Calculated properties

r2SCAN meta-GGA run on In2 La6 Ni1 (space group Fm3̄m, no. 225) finished: cell volume per atom = 32.0 A^3/atom
r2SCAN meta-GGA run on Ga1 In2 S4 (space group Fd3̄m, no. 227) finished: cell volume per atom = 22.2 A^3/atom
r2SCAN meta-GGA run on C1 Lu1 (space group Fm3̄m, no. 225) finished: cell volume per atom = 14.7 A^3/atom
r2SCAN meta-GGA run on LiAlGe2Si7As2 (space group R3m) finished: cell volume per atom = 21.2 A^3/atom
r2SCAN+D4 run on Ta2CSe2 (space group P-3m1) finished: cell volume per atom = 17.5 A^3/atom
r2SCAN meta-GGA run on Tl2AgBrCl2 (space group P1) finished: cell volume per atom = 28.0 A^3/atom
r2SCAN+U run on Mo1 O6 W1 (space group P4/nmm, no. 129) finished: cell volume per atom = 14.1 A^3/atom
r2SCAN meta-GGA run on Ir6 V1 W1 (space group P6̄m2, no. 187) finished: cell volume per atom = 14.1 A^3/atom
HSE06 hybrid DFT run on O11 Ti4 W1 (space group C2/m, no. 12) finished: cell volume per atom = 12.6 A^3/atom
r2SCAN meta-GGA run on B16 Ca1 Dy3 Mn3 W1 (space group Pm, no. 6) finished: cell volume per atom = 9.8 A^3/atom
r2SCAN meta-GGA run on Al2 C1 Ga1 (space group R3̄m, no. 166) finished: cell volume per atom = 13.2 A^3/atom
HSE06 hybrid DFT run on Ge3 O16 Si1 Ti4 (space group P4̄2m, no. 111) finished: cell volume per atom = 10.7 A^3/atom
r2SCAN meta-GGA run on S1 Te2 (space group C2, no. 5) finished: cell volume per atom = 32.1 A^3/atom
HSE06 hybrid DFT run on Al2 As10 Au3 Ga1 Li10 Zn4 (space group C222, no. 21) finished: cell volume per atom = 17.8 A^3/atom
DFT (PBEsol) run on La₂Ti₂O₇ (lanthanum dititanate) (space group P2₁, no. 4) finished: cell volume per atom = 12.5 A^3/atom; vs experiment: volume 12.65 Å³/atom (diffraction)
r2SCAN meta-GGA run on B4 Co7 Zn1 (space group Pmm2, no. 25) finished: cell volume per atom = 9.0 A^3/atom